Zr3AsN [Cmcm] was studied in r2SCAN meta-GGA, where its V/N equals 16.7 Å3/atom.
Sc8CP3Se3 [R-3m] was studied in r2SCAN meta-GGA, where its V/N equals 20.0 Å3/atom.
Within r2SCAN meta-GGA, cubic K2CePuO6 [Fm-3m, cubic] is found to have a V/N of 15.8 Å3/atom.
Within r2SCAN meta-GGA, tetragonal Ce2SnH2 [I4/mmm, tetragonal] is found to have a V/N of 19.5 Å3/atom.
Within r2SCAN+rVV10, triclinic C6H10N18O2 [P-1, triclinic] is found to have a V/N of 9.7 Å3/atom. As measured, C6H10N18O2 (P-1) has a volume of 10.02 Å³/atom (173 K, diffraction).
orthorhombic Sr2TbCu2GaO7 [Ima2, orthorhombic] was studied in r2SCAN+U, where its V/N equals 13.0 Å3/atom.
tetragonal Cs2KMg2I7 [I4/mmm, tetragonal] was studied in r2SCAN+rVV10, where its V/N equals 41.9 Å3/atom.
rhombohedral KNaSn2F6 [R3, rhombohedral] was studied in r2SCAN meta-GGA, where its V/N equals 18.4 Å3/atom.